Computed values

Calculations on AgZrPO5 (C2/c) with DFT-PBEsol (remark: doubtful) yield a directional harmonic mean hole mass ⟨1/mh*⟩⁻¹ of 3.572 m₀.
With DFT-HSE06, we obtain for intermetallic TaCo (Immm) a bulk modulus B0 of 254 GPa.
With DFT-HSE06, we obtain for HgSb2SeSCl2 (Cm) a smallest first-neighbour distance of mercury of 3.533 angstrom and a maximum distance from Hg to its first-shell neighbors of 3.922 angstrom.
In experiments on unstrained Bi2Se3 (R-3m), the volume is 28.38 Å³/atom (diffraction). Calculations on bismuth selenide (Bi2Se3) (P31c) (under biaxial strain of +2% in the (10-10) plane) with GFN1-xTB (tight binding) yield a volume of 25.6 A^3/atom.
Calculations on GaB3NPAs2 (Cm) with PET-OMAD-S+D3(BJ) (machine-learned potential) (remark: without LO-TO splitting) yield a maximum zone-center phonon frequency (no LO-TO splitting) of 857 1/cm.
With DFT (LDA), we obtain for BaSrLaRuO6 (F-43m) (remark: not the ground state) a largest local magnetic moment (spin contribution) of 1.236 Bohr magnetons.
With DFT-r2SCAN, we obtain for intermetallic Mo3Ir4Co (Cmm2) a bulk modulus B0 of 311 GPa.
Calculations on ordered Al0.5Ga0.5 (R-3m) (under biaxial strain of -0.5% in the (0001) plane) with OFR2 yield a density of states N(E) averaged over approximately EF ± 0.2 eV of 0.389 states/eV per atom and a ⟨vF⟩ of 14.17 10⁵ m/s.
Calculations on SnZrSe2Te2 (Cm) ((100) plane strained biaxially by -3.6%, remaining dimensions unchanged) with rev-vdW-DF2 yield a density of states N(E) averaged over approximately EF ± 0.2 eV of 0.302 states/eV per atom, an E_strain of 24.63 meV/atom and a mean biaxial stress (tension positive) of -3.933 GPa.
Calculations on VO2(R) (uniaxial [110] strain of -2.4%) with DFT-HSE06 yield a total magnetic moment per atom of 0.33 μ_B/atom.
Calculations on Pt2Pd3 (I4/mmm) with DFT-HSE06 (remark: without LO-TO splitting) yield a maximum zone-center phonon frequency (no LO-TO splitting) of 211 1/cm.
Calculations on an atomically thin sheet of tin sulfide (SnS2) with DFT (LDA) yield an ionization potential (IP) of 6.92 eV.
Calculations on intermetallic TaIr7 (Fm-3m) with RPA@r2SCAN yield a ΔEf of -0.32 eV per atom.
With DFT-r2SCAN, we obtain for PbGe4 (R-3m) (on the lattice of SnGe4) a density of states N(E) averaged over approximately EF ± 0.2 eV of 0.209 states/eV per atom.
With HSE06+D3, we obtain for CO2 (Pbcn) (pressure: 1 GPa) a computed Eg^dir of 8.416 eV.
Measurements on Cu2MnGeS4 (Pmn21) find a band gap of 2.21 eV. Calculations on Cu2MnGeS4 (I-42m) with DFT-HSE06 yield a computed bandgap of 1.85 eV.
With WC, we obtain for intermetallic Nb2Ni2Zn3 (C2/m) (uniaxial [010] strain of +2%) a computed bandgap of 0.00 eV.
With DFT-PBEsol, we obtain for K4Au2PBi (Amm2) (remark: without LO-TO splitting) a maximum zone-center phonon frequency (no LO-TO splitting) of 311 1/cm.
Calculations on intermetallic Sc4CoCu3 (P4/mmm) (under biaxial strain of -3.6% in the (001) plane) with WC yield a total magnetic moment per atom of 0.03 μ_B/atom.
Calculations on CaCoIn (Pnma) (at 1 GPa) with DFT-r2SCAN yield a maximum distance from Ca to its first-shell neighbors of 3.277 angstrom and a relative change in volume ΔV/V0 of -1.471 %.
With DFT-r2SCAN, we obtain for intermetallic Ru5Ni3 (Cmmm) (constrained to the Co5Ni3 lattice) a mean nearest-neighbor separation of 2.449 angstrom and a Ru-site bond length averaged over the 12 nearest neighbours of 2.471 angstrom.
Calculations on zinc manganese oxide (Zn3MnO4) (Pmmm) with optB86b-vdW yield a largest local magnetic moment (spin contribution) of 4.312 Bohr magnetons.
Calculations on MoF3 (Pm-3m) with SCAN yield a total magnetic moment per atom of 0.75 μ_B/atom.
With DFT-PBEsol, we obtain for CdPb4SSe4 (I4/m) (constrained to the MgPb4SSe4 lattice) (remark: doubtful) an effective mass of electrons of 0.18 m₀.